Simulation summary

A neutral Cd vacancy (next to 3 S and 1 Se) in CdZn2S2Se [Cm] (36-atom cell) was studied in HISS (remark: doubtful: the moment doesn't fit the electron count, so bands are partly filled on this k-mesh), where its theoretical width of the largest electronic gap close to E_F equals 2.163 eV, its theoretical energy gap between occupied and unoccupied states equals 0.000 eV, its total spin moment m_s of the cell equals 1 μB and its maximum local spin moment equals 0.235 μB.
Within DFT-HSE06, a neutral N vacancy (next to 2 Al, 2 In and 2 Sc) in Sc4In2AlN7 [C2/m] (42-atom cell) is found to have a theoretical width of the largest electronic gap close to E_F of 1.258 eV and a theoretical energy gap between occupied and unoccupied states of 0.000 eV.
Within DFT (LDA), boron substituting for zinc in 2H-ZnSe (1 in 18) is found to have a theoretical width of the largest electronic gap close to E_F of 1.044 eV and a theoretical energy gap between occupied and unoccupied states of 0.000 eV. When undoped ZnSe (wurtzite, P63mc) is measured, the band gap is 2.8 eV.
Sc3In3Ga2N8 [P2/m] was studied in DFT (LDA), where its theoretical width of the largest electronic gap close to E_F equals 1.259 eV and its theoretical energy gap between occupied and unoccupied states equals 1.259 eV.
Neutral H at an interstitial site (Hᵢ) in calcium fluoride [P6̄2m, No. 189] (27-atom cell) was studied in DFT-PBEsol (remark: doubtful), where its theoretical width of the largest electronic gap close to E_F equals 2.670 eV. In experiments on undoped CaF2 (Fm-3m), the band gap is 11.8 eV.
Within DFT-HSE06, Sb substituting for Ge in HfTi2GeO8 [Pmm2] (1 in 4) is found to have a theoretical width of the largest electronic gap close to E_F of 3.673 eV and a theoretical energy gap between occupied and unoccupied states of 0.000 eV.
Within MGGAC, a neutral S-site vacancy (VS) (next to 3 Cu and 1 In) in copper indium sulfide [R3m, No. 160] (28-atom cell) is found to have a theoretical width of the largest electronic gap close to E_F of 0.569 eV and a theoretical energy gap between occupied and unoccupied states of 0.569 eV. In experiments on undoped CuInS2 (I-42d), the band gap is 1.5 eV (optical absorption and thermoreflectance).
Within DFT (LDA), La₃CuSnS₇ [P6₃, No. 173] is found to have a theoretical width of the largest electronic gap close to E_F of 1.787 eV and a theoretical energy gap between occupied and unoccupied states of 1.787 eV.